{"formula": "Sn3Ac4", "sg": "I-43d, No. 220", "xc": "PBEsol, at 300 K with vibrations", "V(300 K) from PBEsol including phonons [Å³ per atom]": 36.61}
{"formula": "Cd3Tb", "sg": "P63/mmc, No. 194", "experiment": "volume = 23.12 Å³/atom (diffraction)", "xc": "PBEsol, at 300 K with vibrations", "V(300 K) from PBEsol including phonons [Å³ per atom]": 22.77}
{"formula": "Ni3Lu2B6", "sg": "Cmmm, No. 65", "experiment": "volume = 10.29 Å³/atom (diffraction)", "xc": "PBEsol, at 300 K with vibrations", "V(300 K) from PBEsol including phonons [Å³ per atom]": 10.01}
{"formula": "BeNbB", "sg": "I41md, No. 109", "xc": "PBEsol, at 300 K with vibrations", "V(300 K) from PBEsol including phonons [Å³ per atom]": 10.00}
{"formula": "Ir2YP2", "sg": "P-3m1, No. 164", "xc": "PBEsol, at 300 K with vibrations", "V(300 K) from PBEsol including phonons [Å³ per atom]": 17.03}
{"formula": "Sn3Zr5Si", "sg": "P63/mcm, No. 193", "xc": "PBEsol, at 300 K with vibrations", "V(300 K) from PBEsol including phonons [Å³ per atom]": 20.82}
{"formula": "AuYLa", "sg": "Pnma, No. 62", "xc": "PBEsol, at 300 K with vibrations", "V(300 K) from PBEsol including phonons [Å³ per atom]": 27.91}
{"formula": "NiTaB2", "sg": "Pnma, No. 62", "experiment": "volume = 9.58 Å³/atom (diffraction)", "xc": "PBEsol, at 300 K with vibrations", "V(300 K) from PBEsol including phonons [Å³ per atom]": 9.48}
{"formula": "Os3Nb", "sg": "P63/mmc, No. 194", "xc": "PBEsol, at 300 K with vibrations", "V(300 K) from PBEsol including phonons [Å³ per atom]": 14.80}
{"formula": "CuThPO", "sg": "P4/nmm, No. 129", "xc": "PBEsol, at 300 K with vibrations", "V(300 K) from PBEsol including phonons [Å³ per atom]": 15.40}
{"formula": "Zr2CuSb3", "sg": "P-4m2", "experiment": "volume = 22.51 Å³/atom (diffraction)", "xc": "PBEsol, at 300 K with vibrations", "V(300 K) from PBEsol including phonons [Å³ per atom]": 21.62}
{"formula": "BeNa12Te3F8", "sg": "I-43m, No. 217", "xc": "PBEsol, at 300 K with vibrations", "V(300 K) from PBEsol including phonons [Å³ per atom]": 18.06}
{"formula": "Pt6Li5P6", "sg": "Im-3m, No. 229", "xc": "PBEsol, at 300 K with vibrations", "V(300 K) from PBEsol including phonons [Å³ per atom]": 15.18}
{"formula": "Mo3TiB4", "sg": "Amm2, No. 38", "xc": "PBEsol, at 300 K with vibrations", "V(300 K) from PBEsol including phonons [Å³ per atom]": 10.20}
{"formula": "PdLaSb", "sg": "P63mc, No. 186", "xc": "PBEsol, at 300 K with vibrations", "V(300 K) from PBEsol including phonons [Å³ per atom]": 24.62}
{"formula": "Ni2Fe3B4", "sg": "Immm, No. 71", "xc": "PBEsol, at 300 K with vibrations", "V(300 K) from PBEsol including phonons [Å³ per atom]": 8.51}
{"formula": "Ga6NiU2", "sg": "Fm-3m, No. 225", "xc": "PBEsol, at 300 K with vibrations", "V(300 K) from PBEsol including phonons [Å³ per atom]": 17.47}
{"formula": "PdNiTbP2", "sg": "I-4m2, No. 119", "xc": "PBEsol, at 300 K with vibrations", "V(300 K) from PBEsol including phonons [Å³ per atom]": 15.13}
{"formula": "In4La3Ge", "sg": "I4/mcm, No. 140", "xc": "PBEsol, at 300 K with vibrations", "V(300 K) from PBEsol including phonons [Å³ per atom]": 27.72}
{"formula": "NdSbTe", "sg": "P4/nmm, No. 129", "xc": "PBEsol, at 300 K with vibrations", "V(300 K) from PBEsol including phonons [Å³ per atom]": 29.13}
{"formula": "W3HfN", "sg": "P4/nmm, No. 129", "xc": "PBEsol, at 300 K with vibrations", "V(300 K) from PBEsol including phonons [Å³ per atom]": 14.14}
{"formula": "Ag3CuScDy", "sg": "P4mm, No. 99", "xc": "PBEsol, at 300 K with vibrations", "V(300 K) from PBEsol including phonons [Å³ per atom]": 18.56}
{"formula": "IrDySi2", "sg": "Cmcm, No. 63", "xc": "PBEsol, at 300 K with vibrations", "V(300 K) from PBEsol including phonons [Å³ per atom]": 17.66}
{"formula": "thorium disulfide (ThS2)", "sg": "Fm-3m, No. 225", "experiment": "ThS2 (Pnma): volume = 22.25 Å³/atom (diffraction)", "xc": "PBEsol, at 300 K with vibrations", "V(300 K) from PBEsol including phonons [Å³ per atom]": 24.10}
{"formula": "CrB-type tantalum monoboride", "experiment": "volume = 11.21 Å³/atom (diffraction)", "xc": "PBEsol, at 300 K with vibrations", "V(300 K) from PBEsol including phonons [Å³ per atom]": 11.18}
{"formula": "CuGe2P3", "sg": "Imm2, No. 44", "xc": "PBEsol, at 300 K with vibrations", "V(300 K) from PBEsol including phonons [Å³ per atom]": 19.15}
{"formula": "Ni4H5", "sg": "R-3m, No. 166", "xc": "PBEsol, at 300 K with vibrations", "V(300 K) from PBEsol including phonons [Å³ per atom]": 6.13}
{"formula": "Ti4MoC4N", "sg": "R-3m", "xc": "PBEsol, at 300 K with vibrations", "V(300 K) from PBEsol including phonons [Å³ per atom]": 9.90}
{"formula": "Mn2GdB6", "sg": "Immm, No. 71", "xc": "PBEsol, at 300 K with vibrations", "V(300 K) from PBEsol including phonons [Å³ per atom]": 8.91}
{"formula": "Al3Ga2SiSb4", "sg": "C2, No. 5", "xc": "PBEsol, at 300 K with vibrations", "V(300 K) from PBEsol including phonons [Å³ per atom]": 27.62}
{"formula": "PtPd3Ca2As3", "sg": "Imm2, No. 44", "xc": "PBEsol, at 300 K with vibrations", "V(300 K) from PBEsol including phonons [Å³ per atom]": 19.49}
{"formula": "RhLaGeSi", "sg": "Cmcm, No. 63", "xc": "PBEsol, at 300 K with vibrations", "V(300 K) from PBEsol including phonons [Å³ per atom]": 19.70}